DFT results

Task: estimate the PBE+U result for Ca₃Mn₂CrO₈ in P2₁.
Answer: magnetic moment 0.71 μB/atom

Q: What does SevenNet-l3i5 (machine-learned potential) give for Ni₃Fe₂S₂ in R-3m?
A: The volume is 12.6 Å³/atom.

Q: What does PET-MAD-S 1.6 (machine-learned potential) give for CaZn₂Sb₂ in P-3m1 (remark: without LO-TO splitting)?
A: The highest zone-center phonon is 182 cm-1.

Task: estimate the PBEsol result for InNb₂AsS₄ in P-3m1 (remark: doubtful: it includes the strain energy of another functional's geometry).
Answer: formation energy -0.86 eV/atom

Task: estimate the PBE result for NaCl-type cerium monosulfide.
Answer: mean Fermi velocity 1.260 10⁵ m/s, shear modulus (Hill average) 49.56 GPa, Young's modulus (Hill average) 124.7 GPa, elastic constant C11 229.4 GPa, elastic constant C12 14.06 GPa and elastic constant C44 27.72 GPa

Task: estimate the r2SCAN result for LiFePO4 in Pnma (-3% biaxial strain in the (001) plane) (remark: not the ground state).
Answer: magnetic moment 0.57 μB/atom
Measurements on unstrained LiFePO4 (orthorhombic olivine, Pnma) find a saturation moment per atom of 0.6286 μB (single crystal, in a saturating field, 5 K, pulsed-field magnetization).

Q: What does PBEsol give for Ru₂PtAg in P3m1 (at 8 GPa)?
A: The density of states within about 0.4 eV of the Fermi level is 0.657 states/eV per atom.

Q: What does PBE give for LaCdGa in P-6m2?
A: The volume is 25.8 Å³/atom.

Q: What does LDA give for MoSnSe₄ in P2/m?
A: The lowest optical phonon at the zone centre (negative if imaginary) is 15.57 cm⁻¹.

Q: What does LDA give for ScGaN2 in P4/mmm (-2.4% uniaxial strain along [100], other dimensions held)?
A: The energy relative to the unstrained cell is 8.695 meV/atom and the uniaxial stress, positive in tension is -11.73 GPa.

Task: estimate the LDA result for K2TaNbO6 in R3m (remark: doubtful: it includes the strain energy of another functional's geometry).
Answer: formation energy -2.95 eV/atom

Task: estimate the Stillinger-Weber (force field) result for Cd₅SSe₂Te₂ in R3m (-4.5% biaxial strain in the (0001) plane).
Answer: energy relative to the unstrained cell 37.47 meV/atom and mean in-plane stress, positive in tension -4.933 GPa

Task: estimate the PBEsol result for CdHgSTe in P3m1 (+1.2% uniaxial strain along [0001]).
Answer: mean transverse strain -0.375 %

Task: estimate the PBE result for La2YScO6 in P3m1.
Answer: electron effective mass 1.31 m_e

Q: What does rev-vdW-DF2 give for RuIr in P-6m2 (-2% biaxial strain in the (0001) plane)?
A: The volume is 13.5 Å³/atom.

Q: What does PBEsol give for ordered Hf₀.₂₅Zr₀.₇₅O₂ in P-4m2 (-1.6% biaxial strain in the (001) plane)?
A: The lattice constant a is 3.522 Å, the lattice constant c is 10.42 Å, the density is 7.454 g/cm³, the mean distance to the nearest neighbour is 2.056 Å, the shortest distance from Zr to its first shell of neighbours is 2.057 Å and the longest distance from Zr to its first shell of neighbours is 2.059 Å.